* VWOs (P-3m1): DFT (r2SCAN) largest atomic magnetic moment 0.64 Bohr magnetons, saturation magnetization 0.16 T, magnitude of the spin polarization at the Fermi level 47 %, lowest energy among non-FM spin configurations, referenced to FM 8 meV per magnetic atom
* FeVMoO7 (Pm): DFT (PBE) largest atomic magnetic moment 3.43 Bohr magnetons, saturation magnetization 0.00 T, lowest energy among non-FM spin configurations, referenced to FM -36 meV per magnetic atom [lab value: FeVMoO7 (P-1): ordered moment = 4 μB (for Fe, at 4 K, by neutron diffraction)]
* lead beryllium manganese oxide PbBeMnO4 (Pnma, No. 62): r2SCAN+U largest atomic magnetic moment 2.62 Bohr magnetons, saturation magnetization 0.00 T, lowest energy among non-FM spin configurations, referenced to FM -1 meV per magnetic atom
* calcium iron oxide CaFe2O4 (Cc, No. 9): DFT (PBE) largest atomic magnetic moment 3.23 Bohr magnetons, saturation magnetization 0.00 T, lowest energy among non-FM spin configurations, referenced to FM -601 meV per magnetic atom [lab value: CaFe2O4 (Pnma): ordered moment = 4 μB (for Fe, 4.2 K)]
* manganese mercury oxide MnHg8O (C2/m, No. 12): DFT (PBEsol) largest atomic magnetic moment 3.47 Bohr magnetons, saturation magnetization 0.00 T, magnitude of the spin polarization at the Fermi level 0.0 %, lowest energy among non-FM spin configurations, referenced to FM -128 meV per magnetic atom
* BaSrTiReO6 (P4/nmm, No. 129): DFT (r2SCAN) largest atomic magnetic moment 1.12 Bohr magnetons, saturation magnetization 0.00 T, magnitude of the spin polarization at the Fermi level 0.0 %, lowest energy among non-FM spin configurations, referenced to FM -192 meV per magnetic atom
* Ca2Ag(PO4)2 (P-1): DFT (r2SCAN) largest atomic magnetic moment 0.44 Bohr magnetons, saturation magnetization 0.00 T, lowest energy among non-FM spin configurations, referenced to FM -43 meV per magnetic atom
* iron oxide Fe11O16 (P1, No. 1): r2SCAN+U largest atomic magnetic moment 3.95 Bohr magnetons, saturation magnetization 0.15 T, lowest energy among non-FM spin configurations, referenced to FM -132 meV per magnetic atom
* cerium nickel nitride Ce2NiN2 (I4/mmm, No. 139): DFT (r2SCAN) largest atomic magnetic moment 0.07 Bohr magnetons, saturation magnetization 0.02 T, magnitude of the spin polarization at the Fermi level 11 %, lowest energy among non-FM spin configurations, referenced to FM 0.0 meV per magnetic atom
* FeAsO4 (I-4, No. 82): r2SCAN+U largest atomic magnetic moment 3.84 Bohr magnetons, saturation magnetization 0.00 T, lowest energy among non-FM spin configurations, referenced to FM -11 meV per magnetic atom [lab value: FeAsO4 (P21/c): ordered moment = 4.01 μB (for Fe, 4.2 K, time-of-flight neutron powder diffraction)]
* titanium bromide Ti3Br8 (C2, No. 5): r2SCAN+rVV10 largest atomic magnetic moment 1.11 Bohr magnetons, saturation magnetization 0.00 T, lowest energy among non-FM spin configurations, referenced to FM -17 meV per magnetic atom
* RuO2F (C2/c): DFT (r2SCAN) largest atomic magnetic moment 0.91 Bohr magnetons, saturation magnetization 0.00 T, lowest energy among non-FM spin configurations, referenced to FM -42 meV per magnetic atom
* titanium tungsten oxide TiWO4 (I41md, No. 109): DFT (r2SCAN) largest atomic magnetic moment 0.53 Bohr magnetons, saturation magnetization 0.00 T, magnitude of the spin polarization at the Fermi level 0.0 %, lowest energy among non-FM spin configurations, referenced to FM -6 meV per magnetic atom
* intermetallic GdMg5Bi4 (P-3m1, No. 164): r2SCAN+rVV10 (remark: the magnetic order is undecided) largest atomic magnetic moment 7.26 Bohr magnetons, saturation magnetization 0.00 T, magnitude of the spin polarization at the Fermi level 0.0 %, lowest energy among non-FM spin configurations, referenced to FM 0.0 meV per magnetic atom
* MnPtGa (F-43m): DFT (r2SCAN) largest atomic magnetic moment 3.99 Bohr magnetons, saturation magnetization 0.00 T, magnitude of the spin polarization at the Fermi level 0.0 %, lowest energy among non-FM spin configurations, referenced to FM -134 meV per magnetic atom [lab value: saturation moment per atom = 1.06 μB (C1_b half-Heusler)]
* intermetallic ScFe4Al8 (I4/mmm, No. 139): DFT (r2SCAN) largest atomic magnetic moment 1.93 Bohr magnetons, saturation magnetization 0.42 T, magnitude of the spin polarization at the Fermi level 44 %, lowest energy among non-FM spin configurations, referenced to FM 9 meV per magnetic atom [lab value: ordered moment = 1.23 μB (single crystal, for Fe, 8 K, single-crystal neutron diffraction)]
* barium chromium ruthenium oxide Ba2CrRuO6 (Fm-3m, No. 225): r2SCAN+U largest atomic magnetic moment 2.32 Bohr magnetons, saturation magnetization 0.00 T, lowest energy among non-FM spin configurations, referenced to FM -236.2 meV per magnetic atom
* thorium iron phosphide ThFeP2 (Cccm, No. 66): DFT (r2SCAN) largest atomic magnetic moment 2.40 Bohr magnetons, saturation magnetization 0.00 T, magnitude of the spin polarization at the Fermi level 0.0 %, lowest energy among non-FM spin configurations, referenced to FM -84.6 meV per magnetic atom
* Fe3Cr3O8 (R-3m): DFT (r2SCAN) largest atomic magnetic moment 3.52 Bohr magnetons, saturation magnetization 0.36 T, magnitude of the spin polarization at the Fermi level 33 %, lowest energy among non-FM spin configurations, referenced to FM -105 meV per magnetic atom
* cobalt manganese sulfide Co2MnS6 (P21/c, No. 14): DFT (PBE) largest atomic magnetic moment 0.55 Bohr magnetons, saturation magnetization 0.09 T, magnitude of the spin polarization at the Fermi level 93 %
* rubidium manganese chloride Rb2MnCl4 (I4/mmm, No. 139): r2SCAN+rVV10 largest atomic magnetic moment 4.38 Bohr magnetons, saturation magnetization 0.00 T, lowest energy among non-FM spin configurations, referenced to FM -55 meV per magnetic atom [lab value: ordered moment = 4.4 μB (tetragonal, for Mn, 4.2 K)]
* GdAsO4 (Cmcm, No. 63): r2SCAN+rVV10 (remark: the magnetic order is undecided) largest atomic magnetic moment 6.87 Bohr magnetons, saturation magnetization 0.00 T, lowest energy among non-FM spin configurations, referenced to FM 0.0 meV per magnetic atom
* Mo3Se3I (R-3): DFT (r2SCAN) (remark: the magnetic order is undecided) largest atomic magnetic moment 0.16 Bohr magnetons, saturation magnetization 0.07 T, magnitude of the spin polarization at the Fermi level 3 %, lowest energy among non-FM spin configurations, referenced to FM 0.0 meV per magnetic atom
* intermetallic FeCoNi2Al4 (P4/mmm, No. 123): DFT (r2SCAN) largest atomic magnetic moment 1.51 Bohr magnetons, saturation magnetization 0.00 T, magnitude of the spin polarization at the Fermi level 8 %, lowest energy among non-FM spin configurations, referenced to FM -68 meV per magnetic atom